With revTPSS, we obtain for AlAs2B5Sb4 in #156 (remark: doubtful: it includes the strain energy of another functional's geometry) a heat of formation of 0.35 eV atom⁻¹.
Calculations on BaMnGe in P4/nmm (-2% biaxial strain in the (100) plane) with r²SCAN (remark: doubtful: this method may have relaxed the cell to another structure than the given one) yield an atomic volume of 30.9 Å^3/atom. As measured, unstrained BaMnGe (P4/nmm) has a volume of 26.93 Å³/atom (diffraction).
With HSE, we obtain for NiRhVW in #47 a heat of formation of -0.18 eV atom⁻¹.
With GGA-PBEsol, we obtain for HfTa in Fd-3m a computed VBM–CBM gap of 0.00 eV.